DFT results

With r²SCAN+rVV10, we obtain for VSiSe (space group P4/nmm) a formation energy of -0.54 eV per atom.
With hybrid DFT (HSE06), we obtain for La₂PtSb₂ (space group P6₃/mmc) (remark: doubtful: it includes the strain energy of another functional's geometry) a formation energy of -1.47 eV per atom.
Calculations on Ir₃Co₄Ag (space group Cm) with DFT-PBEsol yield a formation energy of 0.19 eV per atom.
Calculations on Pb₂IrBiO₆ (space group R3̄) with DFT (LDA) (remark: doubtful: it includes the strain energy of another functional's geometry) yield a formation energy of -1.33 eV per atom.
When RuGa2 (Fddd) is measured, the formation enthalpy is -123 kJ/mol (give or take 0.017, by direct synthesis calorimetry). Calculations on RuGa₂ (space group P4/mmm) with RPA@r²SCAN yield a formation energy of -0.24 eV per atom.
With RPA@r²SCAN, we obtain for MgAlInSnO₆ (space group R3) a formation energy of -2.47 eV per atom.
Calculations on TbCu₄Au (space group F4̄3m) with DFT-PBEsol yield a formation energy of -0.33 eV per atom.
With DFT (LDA), we obtain for InBAsSb (space group P4/mmm) a formation energy of 0.77 eV per atom.